{"compound": "Ga2SeS", "system": "ultrathin sheet", "method": "DFT (PBEsol)", "remark": "doubtful", "valence band maximum below the vacuum level [eV]": 5.9}
{"compound": "Al5NP4", "space_group": "Imm2", "system": "[010] axis strained uniaxially by -0.8%", "method": "GFN1-xTB (tight binding)", "average volume per atom [Å³ per atom]": 19}
{"compound": "LaAlO3", "space_group": "I4/mcm", "observed": "LaAlO3 (perovskite, R-3c): band gap 5.6 eV", "method": "hybrid DFT (HSE06)", "calculated E_gap [eV]": 4.9}
{"compound": "InGa2P3", "space_group": "C222", "method": "PET-OMat-S+D3(BJ) (machine-learned potential)", "average volume per atom [Å³ per atom]": 22}
{"compound": "Bi2SeTe2", "system": "sheet", "method": "DFT (PBE)", "enthalpy of formation [eV/atom]": -0.3}
{"compound": "ScIn3O6", "space_group": "R3", "method": "DFT (PBE)", "average volume per atom [Å³ per atom]": 13}
{"compound": "Sn4S5Se3", "space_group": "Cm", "system": "-1.5% biaxial strain parallel to (001)", "observed": "unstrained SnS1.25Se0.75 (alloy, P-3m1): optical gap 1.71 eV (300 K, piezoreflectance)", "method": "PBE0@PBE", "calculated E_gap [eV]": 1.9}
{"compound": "lanthanum orthoferrite (LaFeO3)", "space_group": "Pm-3m", "system": "at 3 GPa", "observed": "LaFeO3 (orthorhombic perovskite, Pnma) at ambient pressure: saturation moment per atom 0.0088 μB (single crystal, in a saturating field, weak ferromagnetic moment of canted antiferromagnet, bulk)", "method": "DFT (PBEsol)", "total magnetic moment per atom [Bohr magnetons per atom]": 0.5}